Simulation summary

NbSiAs [P4/nmm, no. 129] / r2SCAN / a-axis length: 3.503 Å / length of lattice vector c: 7.916 Å; vs measured: a = 3.491, c = 7.899 Å (diffraction)
TaFeBi [F-43m, no. 216] / r2SCAN / a-axis length: 6.041 Å / calculated density: 13.43 g/cm3 / average distance from each atom to its closest neighbor: 2.616 Å / mean Bi–neighbor distance (4 nearest neighbors): 2.616 Å
ordered W0.5Mo0.5Al5 [P312, no. 149], substitutional Cd impurity at the Al site (site 2 of 5), 1-in-30 replacement / r2SCAN / a-axis length: 4.898 Å / length of lattice vector c: 8.831 Å / doped-site bond distance d_avg, averaged over the 12 nearest neighbours: 2.830 Å / relative change in volume per atom: 1.323 %
PtPBr [P3m1, no. 156] / r2SCAN+D3(BJ) / a-axis length: 3.490 Å / length of lattice vector c: 6.209 Å
Y3Sc2InN6 [Pmm2], O substituting for N (site 6 of 6), 16.7% O / PBEsol / a-axis length: 3.307 Å / b-axis lattice constant: 4.737 Å / length of lattice vector c: 9.866 Å / doped-site bond distance d_avg, averaged over the 6 nearest neighbours: 2.362 Å / relative change in volume per atom: -1.070 %
PbNbO3 [Pm-3m, no. 221] / r2SCAN / a-axis length: 4.058 Å / calculated density: 8.649 g/cm3 / average distance from each atom to its closest neighbor: 2.197 Å / mean Pb–neighbor distance (12 nearest neighbors): 2.870 Å
B1 ZnO, substitutional Cu impurity at the Zn site, 1-in-16 replacement / PBEsol / a-axis length: 4.276 Å / doped-site bond distance d_avg, averaged over the 6 nearest neighbours: 2.136 Å / relative change in volume per atom: 0.090 %
NaLiTa2O6 [R3, no. 146] / PBEsol / a-axis length: 5.344 Å / length of lattice vector c: 13.73 Å / calculated density: 7.157 g/cm3 / average distance from each atom to its closest neighbor: 1.992 Å / mean Ta–neighbor distance (6 nearest neighbors): 1.987 Å
CaMgSi, slab cut parallel to the (11-20) plane, ~9 Å thick, indexed on the ordered crystal's axes / PBEsol / a-axis length: 3.777 Å / b-axis lattice constant: 7.922 Å / average distance from each atom to its closest neighbor: 2.786 Å / vertical distance between the top and bottom atoms: 7.780 Å
LaLuTa2O8 [C2, no. 5], substitutional Nb impurity at the Ta site (site 1 of 2), 1-in-4 replacement / PBE / a-axis length: 7.126 Å / b-axis lattice constant: 11.21 Å / length of lattice vector c: 5.136 Å / doped-site bond distance d_avg, averaged over the 4 nearest neighbours: 1.901 Å / relative change in volume per atom: 0.036 %
MnNiCl4 [Cmmm, no. 65], substitutional Au impurity at the Ni site, 1-in-4 replacement / PBE / a-axis length: 8.261 Å / b-axis lattice constant: 8.444 Å / length of lattice vector c: 3.679 Å / doped-site bond distance d_avg, averaged over the 6 nearest neighbours: 2.611 Å / relative change in volume per atom: 3.129 %
half-Heusler HfPtGe / PBEsol (remark: doubtful) / a-axis length: 6.110 Å